Computed values

Formula  Space group  Case  expt.  Theory  Remark  Result
orthorhombic BaSe$_3$  #63  -  BaSe3 (P-421m): volume = 28.15 Å³/atom (diffraction)  DFT-PBEsol  -  volume 32.1 Å³ per atom
Cs2K2ZnP2  R-3m  +0.75% biaxial strain in the (11-20) plane  -  HSEsol  -  theoretical smallest direct gap 1.764 eV
tetragonal LaMg$_2$Si$_2$  #139  -  -  DFT-PBEsol  -  resistivity at 300 K 17.8 μΩ cm
fcc Ir  #225  -  bulk modulus = 355 GPa  PET-OMAD-S (machine-learned potential)  -  bulk modulus 386 GPa
Mn2CoGa  F-43m  +3.6% biaxial strain in the (001) plane, other dimensions held  -  DFT (LDA)  doubtful  density of states within about 0.2 eV of the Fermi level 0.350 states/eV per atom; mean Fermi velocity 1.644 10⁵ m/s; spin polarisation near the Fermi level 69.17 %; largest spin moment on one atom 2.439 μB; energy relative to the unstrained cell 39.71 meV/atom; mean in-plane stress, positive in tension 14.84 GPa
rhombohedral ordered In$_{0.25}$Ga$_{0.75}$Sb  #160  -  -  DFT-r2SCAN  -  energy of formation -0.22 eV per atom
hexagonal Hg$_2$Al  #186  -  -  DFT-PBEsol  -  density of states within about 0.2 eV of the Fermi level 0.363 states/eV per atom
HfPt4  I4/m  -  -  DFT-PBEsol  -  bulk modulus 251 GPa
tetragonal La$_2$Pd$_2$PBiO$_2$  #99  under 10 GPa  -  DFT-PBEsol  -  density of states within about 0.2 eV of the Fermi level 0.418 states/eV per atom
Hf2Au2CuZnAl2  P-4m2  -  -  DFT-HSE06  -  theoretical band gap 0.00 eV
hexagonal MnCo$_5$  #189  -  -  PET-OMat-S (machine-learned potential)  -  bulk modulus 95 GPa
half-Heusler NbIrSn  -  -  -  WC  -  mean electron mass 0.22 electron masses